DFT results

ZnIn₂S₂TeSe [P1, no. 1] by hybrid DFT (HSE06) => calculated energy gap 1.93 eV
AuGeSb [F4̄3m, no. 216], uniaxial [110] strain of +3%, laterally clamped by HSE12s => calculated energy gap 0.00 eV
CuAu-ordered copper indium disulfide [P4̄m2, no. 115] by PBE0 => calculated energy gap 1.29 eV [observed: CuInS2 (I-42d): band gap = 1.5 eV (optical absorption and thermoreflectance)]
USSe [Pnma, no. 62] by hybrid DFT (HSE06) (remark: doubtful) => calculated energy gap 0.25 eV
KHBr2 [I4/mcm], +4.5% shear strain between [001] and [100] by hybrid DFT (HSE06) => calculated energy gap 5.56 eV
C18H8N4O2 [C2/m], -2% uniaxial strain along [100] by DD-PBE0 => calculated energy gap 3.60 eV
Se₂Br [C2/m, no. 12], constrained to the Se₂Cl lattice by rev-vdW-DF2 => calculated energy gap 0.36 eV
intermetallic FePt₂ [I4₁/amd, no. 141], treated as non-magnetic by hybrid DFT (HSE06) => calculated energy gap 0.00 eV
CrHfF₆ (chromium hafnium fluoride) [I4/mmm, no. 139], spin-polarized, FM by DFT (PBEsol) => calculated energy gap 0.31 eV
Sr₂Mn₃Sb₂O₂ [I4/mmm, no. 139], spin-polarized, FM by DFT (r2SCAN) => calculated energy gap 0.00 eV
C₂₄H₁₈N₆ [P1̄, no. 2], (010) biaxial strain, ε∥ = +2.4%, ε⊥ = 0 by r2SCAN+rVV10 => calculated energy gap 0.23 eV
zirconium(IV) selenide [Pca2₁, no. 29] by r2SCAN0 => calculated energy gap 2.10 eV [observed: ZrSe2 (P-3m1): band gap = 1.18 eV]